Simulation summary

With DFT (PBEsol), we obtain for Ag1 As2 Cu1 S2 in Pmc21, orthorhombic a density of states within about 0.4 eV of the Fermi energy of 0.114 states/eV per atom.
With r2SCAN meta-GGA, we obtain for C1 N1 Ti2 in Cmmm, orthorhombic a density of states within about 0.4 eV of the Fermi energy of 0.297 states/eV per atom and a relative energy E_rel (reference: Cm ordering) of 1.148 meV/atom.
With DFT (PBEsol), we obtain for ZnPt3 in P4/mmm (on the lattice of FePt3) a density of states within about 0.4 eV of the Fermi energy of 0.752 states/eV per atom.
Calculations on Ir5 Pt1 W6 in Pmm2, orthorhombic with r2SCAN meta-GGA yield a density of states within about 0.4 eV of the Fermi energy of 0.546 states/eV per atom.
Calculations on CuMnSb in I-4m2 (+2% biaxial strain in the (001) plane) with WC yield a density of states within about 0.4 eV of the Fermi energy of 0.374 states/eV per atom and a maximum atom-resolved spin moment of 3.972 Bohr magnetons. When unstrained CuMnSb (F-43m) is measured, the ordered moment is 3.4 μB (for Mn, 10 K, time-of-flight neutron powder diffraction refinement).
With rSCAN, we obtain for C3 Ge3 Nb1 Si5 in P3m1, trigonal (under biaxial strain of +1.2% in the (0001) plane) a density of states within about 0.4 eV of the Fermi energy of 0.248 states/eV per atom.
With RPBE, we obtain for Hf1 Nb1 O8 Ti2 in Pm, monoclinic (strained +1.2% in shear between [100] and [010]) (remark: doubtful) a density of states within about 0.4 eV of the Fermi energy of 0.325 states/eV per atom and a spin polarization near the Fermi level of 44.43 %.
Calculations on Al3 Rh1 Ru5 Ti3 in P4mm, tetragonal (+4.5% strain applied along the [100] axis) with DFT (PBE) yield a density of states within about 0.4 eV of the Fermi energy of 0.466 states/eV per atom, an elastic strain energy of 23.18 meV/atom and a uniaxial tensile stress (negative in compression) of 11.47 GPa.
With DFT (PBEsol), we obtain for Fe2 Mn1 Pd4 Pt5 in Pmm2, orthorhombic a density of states within about 0.4 eV of the Fermi energy of 0.936 states/eV per atom, a spin polarization near the Fermi level of -21.75 % and a maximum atom-resolved spin moment of 3.720 Bohr magnetons.
With SCAN, we obtain for W3MoGe3Si5 in Cm (+1.6% uniaxial strain along [001], other dimensions held) a density of states within about 0.4 eV of the Fermi energy of 0.140 states/eV per atom.
With LDA+SOC, we obtain for Ag1 Li1 Te1 in P4/nmm, tetragonal a density of states within about 0.4 eV of the Fermi energy of 0.185 states/eV per atom.
Calculations on C6 Ge1 Si7 in Cm, monoclinic (2 GPa) with GFN1-xTB (tight binding) yield a density of states within about 0.4 eV of the Fermi energy of 0.122 states/eV per atom.
Calculations on Al1 Co1 in R-3m, rhombohedral (without spin polarization) with DFT (PBE) yield a density of states within about 0.4 eV of the Fermi energy of 1.085 states/eV per atom and a ΔE vs. the FM-initialized calculation of 20.74 meV per Co atom.
With DFT (PBE), we obtain for AuAg9In2 in Cmmm (+3.38% shear strain between [001] and [010]) a density of states within about 0.4 eV of the Fermi energy of 0.298 states/eV per atom, an elastic strain energy of 2.175 meV/atom and a shear component of the stress tensor of 1.112 GPa.
Calculations on Cr1 Si1 in P63/mmc, hexagonal (without spin polarization) with r2SCAN meta-GGA yield a density of states within about 0.4 eV of the Fermi energy of 0.988 states/eV per atom.
With DFT-LDA, we obtain for Li1 Mo1 O5 P1 in Pnma, orthorhombic (under biaxial strain of +1% in the (100) plane) a density of states within about 0.4 eV of the Fermi energy of 0.277 states/eV per atom, a spin polarization near the Fermi level of 10.54 %, a maximum atom-resolved spin moment of 0.728 Bohr magnetons, an elastic strain energy of 2.120 meV/atom and an average in-plane stress (tensile positive) of 2.954 GPa.
Calculations on Ga3N2P in P3m1 (-1.2% biaxial strain in the (0001) plane) with DFT-LDA yield a density of states within about 0.4 eV of the Fermi energy of 0.069 states/eV per atom.
Calculations on Ag2 Cu1 Sn1 in P3m1, trigonal (2 GPa) with DFT-LDA (remark: doubtful) yield a density of states within about 0.4 eV of the Fermi energy of 0.314 states/eV per atom.
With PW91, we obtain for Cd1 Fe2 O6 Sr3 in C2/m, monoclinic (under biaxial strain of -0.8% in the (100) plane) a density of states within about 0.4 eV of the Fermi energy of 0.300 states/eV per atom, a spin polarization near the Fermi level of -54.38 %, a maximum atom-resolved spin moment of 3.067 Bohr magnetons, an elastic strain energy of 1.365 meV/atom and an average in-plane stress (tensile positive) of -1.864 GPa.
With DFT (PBEsol), we obtain for C1 Mo2 in Pbcn, orthorhombic (under biaxial strain of +3% in the (001) plane, other dimensions fixed) a density of states within about 0.4 eV of the Fermi energy of 0.616 states/eV per atom, an elastic strain energy of 47.18 meV/atom and an average in-plane stress (tensile positive) of 18.89 GPa.
With PBE+U, we obtain for Re2TeMoO12 in P4mm (remark: doubtful) a density of states within about 0.4 eV of the Fermi energy of 0.128 states/eV per atom.
With DFT (PBE), we obtain for Ge2 Ir3 Ni5 Si6 in Pm, monoclinic (under biaxial strain of +2% in the (001) plane) a density of states within about 0.4 eV of the Fermi energy of 0.320 states/eV per atom, an elastic strain energy of 8.259 meV/atom and an average in-plane stress (tensile positive) of 4.767 GPa.
With DFT (PBE), we obtain for Co2 Fe1 Ge8 Ni1 in P4/mmm, tetragonal (4 GPa) (remark: doubtful) a density of states within about 0.4 eV of the Fermi energy of 0.477 states/eV per atom.
Calculations on Pd3 Ti2 in Cmcm, orthorhombic with PW91 (remark: doubtful: the average over energy may be far from the value at the Fermi level itself, and can even change the other way) yield a density of states within about 0.4 eV of the Fermi energy of 0.906 states/eV per atom.
Calculations on Ir1 Te2 in Pa-3, cubic (+1.5% strain applied along the [111] axis) with DFT (PBE) yield a density of states within about 0.4 eV of the Fermi energy of 0.672 states/eV per atom, an elastic strain energy of 1.981 meV/atom and a uniaxial tensile stress (negative in compression) of 1.817 GPa.
Calculations on As2 Ba1 Mn2 in I4/mmm, tetragonal (without spin polarization) with DFT (PBE) yield a density of states within about 0.4 eV of the Fermi energy of 1.315 states/eV per atom and a total energy relative to the ferromagnetically initialized calculation of 283.7 meV per Mn atom.
Calculations on Ge3As4 in P63/m with DFT (PBE) (remark: doubtful) yield a density of states within about 0.4 eV of the Fermi energy of 0.252 states/eV per atom.
With DFT-LDA, we obtain for Hf2 Ir1 Si8 Ti5 in Pm, monoclinic (under biaxial strain of +1.2% in the (010) plane) a density of states within about 0.4 eV of the Fermi energy of 0.505 states/eV per atom.
With r2SCAN meta-GGA, we obtain for monoclinic Fe3Se4 in C2/m (spins alternating (010) planes) a density of states within about 0.4 eV of the Fermi energy of 0.693 states/eV per atom and a maximum atom-resolved spin moment of 3.059 Bohr magnetons. In the lab, Fe3Se4 (monoclinic Cr3S4 type, C2/m) shows an ordered moment of 2.27 μB (powder, for Fe, 4.2 K, neutron diffraction).
Calculations on Si4 Ti3 Zr1 in Cc, monoclinic (under biaxial strain of +1.5% in the (001) plane) with AM05 yield a density of states within about 0.4 eV of the Fermi energy of 0.424 states/eV per atom.
With BLYP, we obtain for Ba1 Fe1 O3 in Pm-3m, cubic (without spin polarization) (remark: doubtful) a density of states within about 0.4 eV of the Fermi energy of 1.297 states/eV per atom.
With DFT (PBE), we obtain for O8 Ta1 Ti1 V2 in Pm, monoclinic a density of states within about 0.4 eV of the Fermi energy of 0.337 states/eV per atom, a spin polarization near the Fermi level of 97.82 % and a maximum atom-resolved spin moment of 1.428 Bohr magnetons.